DFT-LDA gives SbVAs2F2 [P-6m2, no. 187] ((0001) in-plane biaxial strain of -3%) a calculated band gap of 0.00 eV.
MACE-MPA-0 (machine-learned potential) predicts that LaYAl<sub>2</sub>O<sub>6</sub> [I-42m, no. 121] (-3.6% biaxial strain in the (001) plane, other dimensions held) has an energy relative to the unstrained cell of 41.40 meV/atom and a mean in-plane stress, positive in tension of -18.80 GPa.
GGA-PBE gives HfZrNbN<sub>3</sub> [Imm2, no. 44] (+1.6% biaxial strain in the (001) plane) a lattice constant a of 3.246 Å, a lattice constant b of 4.570 Å, a lattice constant c of 9.503 Å, a density of 9.534 g/cm³, a mean distance to the nearest neighbour of 2.255 Å and a shortest distance from Hf to its first shell of neighbours of 2.229 Å.
GGA-PBE gives ordered Ge<sub>0.5</sub>Si<sub>0.5</sub>O<sub>2</sub> [I-4, no. 82] (+1.5% biaxial strain in the (001) plane) a lattice constant a of 5.123 Å, a lattice constant c of 7.430 Å, a density of 2.805 g/cm³, a mean distance to the nearest neighbour of 1.657 Å, a shortest distance from Ge to its first shell of neighbours of 1.755 Å and a longest distance from Ge to its first shell of neighbours of 1.755 Å.
PBE+D3(BJ) gives GaAlAsSb [R3m] (+3% biaxial strain in the (0001) plane) (remark: doubtful: it includes the strain energy of another functional's geometry) an energy relative to the unstrained cell of 12.15 meV/atom.
HSE06@PBE predicts that CuAu-ordered GaAlAs2 [P-4m2] (+2% uniaxial strain along [001], other dimensions held) has a calculated band gap of 1.75 eV.
SevenNet-0 (machine-learned potential) predicts that alpha-quartz SiO2 [P3221] has an energy relative to the C2 structure of -31.07 meV/atom.
vdW-DF2 gives WMo<sub>2</sub>S<sub>6</sub> [Cm, no. 8] (-1.5% biaxial strain in the (001) plane) (remark: doubtful) an electron effective mass of 0.56 electron masses.
Experiment gives NbNi3 (Pmmn) a volume of 12.32 Å³/atom (diffraction). GGA-PBEsol predicts that delta-NbNi<sub>3</sub> has a volume of 11.9 Å³ per atom.
In experiments on CdCrO4 (phase not stated), the density is 4.5 g/cm³. GGA-PBEsol predicts that CdCrO<sub>4</sub> [I4<sub>1</sub>/amd, no. 141] has a density of 4.885 g/cm³, a mean distance to the nearest neighbour of 1.750 Å, a lattice constant a of 6.978 Å, a lattice constant c of 6.378 Å and a mean distance from the Cd site to its 8 nearest neighbours of 2.409 Å.
r²SCAN gives TiWN<sub>2</sub> [Pmm2, no. 25] a volume of 9.9 Å³ per atom.
GGA-PBEsol predicts that In<sub>3</sub>Cu<sub>5</sub>O<sub>4</sub> [Cm, no. 8] (-2% biaxial strain in the (010) plane) has a lattice constant a of 5.790 Å, a lattice constant b of 6.346 Å, a lattice constant c of 10.04 Å, a density of 6.541 g/cm³, a mean distance to the nearest neighbour of 1.913 Å and a shortest distance from O to its first shell of neighbours of 1.777 Å.
vdW-DF-cx gives In2Al2P3Sb [Amm2] a volume of 25.4 Å³ per atom.
WC gives CdZnSc<sub>4</sub>O<sub>8</sub> [F-43m, no. 216] (at 20 GPa) a calculated smallest direct gap of 3.273 eV.
In experiments on CuBr (cubic, F-43m), the band gap is 2.94 eV (300 K, direct). GW (G₀W₀@LDA) gives wurtzite CuBr a calculated band gap of 1.29 eV.
GFN1-xTB (tight binding) gives ordered Si<sub>0.5</sub>Ge<sub>0.5</sub> [I-4m2, no. 119] (+3% uniaxial strain along [110], other dimensions held) an energy relative to the unstrained cell of 7.425 meV/atom and a uniaxial stress, positive in tension of 3.384 GPa.